{"formula": "(331)-oriented Ru2TaEr surface", "sg": "Fm-3m", "xc": "r²SCAN", "surface formation energy [J/m2]": 2.2}
{"formula": "Al4Zn", "sg": "I4/m", "case": "spin-orbit: if heavy", "xc": "isotropic Eliashberg theory in r²SCAN", "superconducting critical temperature Tc from the isotropic Eliashberg equations [K]": 0.7}
{"formula": "Ni5Mg5Sb", "sg": "P3m1", "xc": "r²SCAN", "magnetic moment [Bohr magnetons per atom]": 0.0}
{"formula": "SnSb4As3", "sg": "P-3m1", "xc": "r²SCAN", "computed energy band gap [eV]": 0.0}
{"formula": "GaLaN2", "sg": "Pbca", "xc": "MPB, on r²SCAN with the gap of HSE06", "smallest centre-to-centre separation of a waveguide pair at λ = 532 nm [nm]": 565}
{"formula": "ZnIn6SbO12", "sg": "R-3", "xc": "r²SCAN", "line resistivity at 8 nm linewidth and 300 K (square cross-section, r2SCAN) [micro-ohm cm]": 89.3}
{"formula": "NiKCs4O4", "sg": "P2_1/c", "case": "temperature: 300", "xc": "Boltzmann equation in PET-OMat, on a structure that the potential relaxed and DFT didn't", "average phonon linewidth as a percentage of frequency at 300 K from a BTE calculation with a machine learning potential (MLP) [%]": 8.53}
{"formula": "AlGaIn2SiTe4", "sg": "P1", "xc": "Boltzmann equation in r²SCAN+rVV10", "off-diagonal share of the lattice thermal conductivity at 300 K from r2SCAN Boltzmann transport [%]": 1.00, "r2SCAN Boltzmann-transport lattice thermal conductivity anisotropy (highest/lowest direction) at 300 K": 1.16, "lattice thermal conductivity along the least conductive direction at 300 K (BTE, r2SCAN) [W/m·K]": 3.72, "mean phonon Γ/ω at 300 K (r2SCAN BTE) [%]": 0.80, "lattice thermal conductivity (κxx + κyy + κzz)/3 at 300 K (r2SCAN, BTE) [W/m·K]": 4.07}
{"formula": "Zn(OH)2·H2O", "sg": "P31c", "xc": "HSE06", "computed energy band gap [eV]": 5.1}
{"formula": "WMn2ZnN4", "sg": "I-4", "case": "temperature: 300", "xc": "Boltzmann equation in the hybrid HSE06", "mean frequency-normalised phonon linewidth at 300 K from HSE06 Boltzmann transport [%]": 0.77, "κC/(κP + κC) at 300 K (phonon BTE, HSE06) [%]": 0.29}
{"formula": "BaNa2O", "sg": "P4/nmm", "xc": "a learned potential, harmonic, on a structure that the potential relaxed and DFT didn't", "frequency of the softest zone-centre optic mode with a machine-learning interatomic potential (negative when imaginary) [cm^-1]": 24, "highest zone-centre mode wavenumber from an ML force field neglecting LO/TO splitting [cm^-1]": 358, "lowest cell-doubling zone-boundary phonon frequency (MLIP, imaginary modes shown as negative) [cm^-1]": 7, "frequency of the most unstable phonon mode with a machine-learned interatomic potential (negative, or 0 if all modes are stable) [cm^-1]": 0, "maximum phonon frequency (machine-learning potential) [cm^-1]": 412, "average vibrational frequency calculated with a machine-learned force field [cm^-1]": 130}
{"formula": "CaIn2N2", "sg": "R-3m", "case": "temperature: 300, grain: 20", "xc": "Boltzmann equation in PET-MAD, on a structure that the potential relaxed and DFT didn't", "ratio of coherences' conductivity κC to total lattice thermal conductivity at 300 K (Boltzmann equation, machine-learned force field) [%]": 1.00, "MLIP-BTE ratio of four-phonon to total scattering for heat-conducting modes at T = 300 K [%]": 4.0, "mean free path above which phonons carry half of the heat at 300 K (Boltzmann transport, machine-learned potential) [nm]": 39.0, "lattice contribution to the a-axis thermal conductivity at 300 K (MLFF + BTE) [W/m·K]": 13.51, "lattice thermal conductivity along the b axis at 300 K from the Boltzmann transport equation with a machine-learning potential [W/m·K]": 13.51, "c-axis κ_lat at 300 K from Boltzmann transport with a machine-learned force field [W/m·K]": 9.86}
{"formula": "Ga2MgGeN4", "sg": "Pmn2_1", "case": "temperature: 300, grain: 20", "xc": "r²SCAN", "κL along the highest-κ direction at 300 K (r2SCAN, BTE) [W/m·K]": 97.84, "Tr(κL)/3 of the isotopically pure material at 300 K (BTE, r2SCAN functional) [W/m·K]": 100.39, "relative weight of four-phonon processes in the scattering of heat-conducting phonons at 300 K (r2SCAN Boltzmann transport) [%]": 2.5, "thermal-conductivity-weighted median phonon mean free path at 300 K from r2SCAN BTE calculations [nm]": 470.7, "r2SCAN-BTE κl ∥ a at 300 K [W/m·K]": 92.05, "BTE-calculated b-direction phonon thermal conductivity κph at 300 K in r2SCAN [W/m·K]": 90.03}
{"formula": "Cs2NiSe16", "sg": "P42/nbc", "xc": "r²SCAN+rVV10", "crystal density [g cm⁻³]": 4.77, "decomposition energy (negative if stable) [meV per atom]": 0, "atomisation energy per atom [eV per atom]": 2.95}
{"formula": "Ga5La3O12", "sg": "Ia-3d", "xc": "HSE06", "formation energy [eV per atom]": -2.6}
{"formula": "chalcopyrite ZnGeP2", "experimental value": "density = 4.18 g/cm³ (chalcopyrite, 298 K, X-ray)", "xc": "r²SCAN", "crystal density [g cm⁻³]": 4.17, "decomposition energy (negative if stable) [meV per atom]": -42, "atomisation energy per atom [eV per atom]": 3.32}
{"formula": "Y4AsS3", "sg": "I4/mmm", "xc": "r²SCAN, from the optical spectrum", "free-carrier plasma energy [eV]": 5.71}
{"formula": "(010)-oriented MoW5 surface", "sg": "Cmmm", "xc": "r²SCAN+rVV10", "work function Φ [eV]": 4.9}
{"formula": "BaS8", "sg": "P2/c", "xc": "r²SCAN", "shear modulus G [GPa]": 5, "Young's modulus E [GPa]": 14}
{"formula": "MgAl2SiN4", "sg": "P21", "xc": "r²SCAN", "static relative permittivity": 8}
{"formula": "Mg2SeS", "sg": "R-3m", "xc": "HSE06", "computed Eg^dir [eV]": 3.74, "computed SOC-corrected band gap [eV]": 2.77}
{"formula": "AgPdMg2GeSb", "sg": "P2_1/m", "xc": "r²SCAN+rVV10", "red-green coordinate a* minus yellow-blue coordinate b*": 1.0}
{"formula": "(12-32)-oriented ordered IrSb2.25As0.75 surface", "sg": "R3", "xc": "r²SCAN", "remark": "may be polar", "surface formation energy [J/m2]": 1.1}
{"formula": "V2Li7O6F3", "sg": "C2/m", "xc": "harmonic phonons (r²SCAN+U, with PBEsol+U's Born charges)", "lowest ω_opt(Γ) (r2SCAN+U, < 0 if imaginary) [cm^-1]": 80, "⟨ωph⟩ (r2SCAN+U) [cm^-1]": 372, "zero-point energy (r2SCAN+U) [meV per atom]": 69.1, "maximum phonon frequency (r2SCAN+U) [cm^-1]": 790, "harmonic CV per unit volume at 298 K from r2SCAN with a Hubbard U correction [MJ/(m³·K)]": 3.76}
{"formula": "BNH2", "sg": "Pmma", "experimental value": "BNH2 (P43212): volume = 10.14 Å³/atom (diffraction)", "xc": "r²SCAN+rVV10", "V/N [Å3/atom]": 9}
{"formula": "Ni4(AsO4)(PO4)F2", "sg": "P21/c", "xc": "r²SCAN+U", "crystal density [g cm⁻³]": 4.73}
{"formula": "ordered Sn0.75Ge0.25", "sg": "Pmn2_1", "xc": "PBEsol", "shear modulus G [GPa]": 26, "Young's modulus E [GPa]": 65}
{"formula": "CoNi7Si8", "sg": "P-1", "xc": "r²SCAN", "V/N [Å3/atom]": 12}
{"formula": "Mg4P6N12Te", "sg": "R3m", "xc": "fully quasi-harmonic phonons in HSE06 (with r²SCAN's k-mesh correction)", "HSE06 fully quasi-harmonic mean linear CTE at 300 K [×10⁻⁶ K⁻¹]": 2.5}
{"formula": "W2Sr3O3N4", "sg": "Fmm2", "xc": "HSE06 with spin-orbit coupling", "HSE06+SOC band gap [eV]": 1.66, "valence-band-edge spin splitting calculated with HSE06 [meV]": 0.000, "linear-in-k spin-splitting parameter of the valence band edge from HSE06 [eV Å]": 0.01, "relative weight of the Rashba component in the HSE06 valence-band-edge spin texture [%]": 0.00, "conduction-band-edge spin splitting calculated with HSE06 [meV]": 348, "valley splitting at the valence band maximum (HSE06) [meV]": 0.000}
{"formula": "Tc2VTi", "sg": "P4/mmm", "xc": "anisotropic Eliashberg theory in r²SCAN", "Tc (anisotropic Eliashberg, r2SCAN, any SOC correction included) [K]": 0.8}
{"formula": "(001)-oriented Zr3Te4Se2 surface", "sg": "C2/m", "xc": "r²SCAN+D4", "surface formation energy [J/m2]": 0.1}